- Rh4La3Ge4 [Immm, orthorhombic], axes a < b < c: r2SCAN a-axis lattice constant 4.192 Å, unit-cell parameter b 4.244 Å, unit-cell parameter c 25.364 Å; vs experiment: a = 4.175, b = 4.241, c = 25.234 Å (X-ray diffraction, on the paper's own axes)
- low quartz (SiO2), complex formed by Si-site B and Si-site Zr, in its lowest form at each charge: HSE06 (remark: not checked against measurements) formation energy relative to the unstrained crystal at -1.5% hydrostatic volume strain, charge -1, Fermi energy at the valence band edge 29 meV, formation energy relative to the unstrained crystal at +1.5% hydrostatic volume strain, charge -1, Fermi energy at the valence band edge -30 meV, ΔE_form (-2% biaxial strain, (001) plane, q = -1, EF at VBM) 93 meV, ΔE_form (+2% biaxial strain, (001) plane, q = -1, EF at VBM) -103 meV, E_form(ε = -1%) − E_form(ε = 0), uniaxial σ ∥ [100], q = -1, EF = EV, lowest-energy orientation -36 meV, E_form(ε = +1%) − E_form(ε = 0), uniaxial σ ∥ [100], q = -1, EF = EV, lowest-energy orientation -78 meV
- Si–O bond cleavage in Si(OSiH3)(OH)2-OSiH3 (a cluster model of SiO2) by F⁻ in aqueous solution, 2 further explicit waters, etchant at 1 mol/L, associative path: DLPNO-CCSD(T)/CBS//B3LYP-D4 plus ωB97M-V/SMD solvation (remark: this method missed its lab check) largest free energy barrier at 25 °C measured from the reactants or any preceding minimum 54.0 kJ mol⁻¹, common logarithm of the transition-state theory (TST) rate per bond per second in 1 molar etchant at 25 °C 3.3
- F⁻ attack on the Si-N bond of SiF2-NH in the SiF2NH(SiH2NH) ring, a silicon nitride cluster model, in water, 3 further explicit waters, etchant at 1 mol/L, associative path: PBE0-D3(BJ)/SMD//B3LYP-D4 (remark: this method missed its lab check) Gibbs free energy of the product complex relative to the separated reactants at 25 °C -107.8 kJ mol⁻¹